First-principles data

Q: What does HSE12s give for HgO (mercury monoxide) [P3₂21]?
A: The calculated min. direct gap is 2.839 eV.

In the lab, CuInS2 (I-42d) shows a volume of 21.04 Å³/atom (diffraction).
Task: estimate the r²SCAN result for chalcopyrite CuInS2 [I-42d].
Answer: average volume per atom 21.2 Å³ per atom

Q: What does HISS give for intermetallic Nb₅Cr [Cmmm] (at 20 GPa)?
A: The density of states within about 0.2 eV of the Fermi energy is 0.836 states/eV per atom.

Q: What does r²SCAN give for barium strontium niobium oxide (BaSrNb₂O₆) [Fm3̄m] (at 7.5 GPa)?
A: The average volume per atom is 13.0 Å³ per atom.

Task: estimate the HSE06 result for BGe [Iba2].
Answer: density of states within about 0.2 eV of the Fermi energy 0.103 states/eV per atom

Q: What does r²SCAN give for niobium nickel silicide (NbNi₆Si) [P6̄m2]?
A: The phonon-limited basal-plane resistivity at room temperature is 33.96 μΩ·cm, the phonon-limited electrical resistivity ρc at room temperature is 9.777 μΩ·cm, the electron-phonon coupling parameter is 0.133 and the electron mean free path at room temperature is 11.12 nm.

Q: What does PBEsol give for Cs2PdH6 [Fm-3m]?
A: The bulk elastic modulus is 14 GPa.

Q: What does LDA give for ilmenite-type MnNiO3 [R-3] (remark: doubtful: it includes the strain energy of another functional's geometry)?
A: The E_f is -1.62 eV per atom.

Task: estimate the WC result for palladium silver bromide (PdAg₂Br₆) [P3̄1m].
Answer: E_f -0.45 eV per atom

Task: estimate the PET-OMat-S (machine-learned potential) result for Co₂C (dicobalt carbide) [Pnnm] (-0.75% biaxial strain in the (001) plane).
Answer: strain-induced change in total energy 1.271 meV/atom and mean in-plane stress σ∥ (positive = tensile) -3.011 GPa

Q: What does r²SCAN give for yttrium scandium tungsten oxide (YSc₅WO₁₂) [P1]?
A: The average volume per atom is 11.7 Å³ per atom.

Q: What does r²SCAN give for magnesium hafnium fluoride (MgHfF₆) [C2/m]?
A: The CBM effective mass is 0.62 mₑ.

Task: estimate the AM05 result for half-Heusler AuScSn [F4̄3m] (at 2 GPa).
Answer: calculated Eg 0.16 eV

Q: What does MS-B86bl give for Ni₂GeO₄ (nickel orthogermanate) [Fd3̄m] (at 8 GPa)?
A: The magnetization M is 0.57 μB/atom.

Task: estimate the GFN1-xTB (tight binding) result for gallium aluminum phosphide (GaAl₂P₃) [P3m1] (at 2 GPa).
Answer: average volume per atom 21.2 Å³ per atom

Task: estimate the LDA result for indium aluminum phosphide (InAl₅P₆) [C222] (remark: doubtful).
Answer: CBM effective mass 0.33 mₑ

Q: What does rVV10 give for Hf₄S₃Se₂Te₃ [P3m1]?
A: The E_f is -1.03 eV per atom.

Q: What does r²SCAN+D3(BJ)-ATM give for Ba3AlO4F [I4/mcm]?
A: The calculated Eg is 4.51 eV.

Task: estimate the r²SCAN result for rubidium potassium sulfide (RbK₃S₂) [P4̄m2].
Answer: lowest ω_opt(Γ) (< 0 if imaginary) 67.44 cm⁻¹

Task: estimate the r²SCAN+rVV10 result for magnesium mercury zinc sulfide (MgHgZn₂S₄) [R3m].
Answer: CBM effective mass 0.18 mₑ

Q: What does GFN1-xTB (tight binding) give for In₅P₄Sb [R3m]?
A: The average volume per atom is 27.9 Å³ per atom.

Q: What does PBEsol give for AlGaO2 [Imm2]?
A: The low-frequency dielectric constant is 10.8.

Task: estimate the CHGNet 0.3.0 (machine-learned potential) result for barium ruthenium zinc oxide (Ba₂RuZnO₆) [Fm3̄m] (+2% uniaxial strain along [111], other dimensions held) (remark: not the ground state).
Answer: strain-induced change in total energy 3.005 meV/atom and σ_uniaxial (tensile > 0) 3.394 GPa

Q: What does PBEsol give for intermetallic La₃ZnCd₂ [P4/mmm]?
A: The bulk elastic modulus is 51 GPa.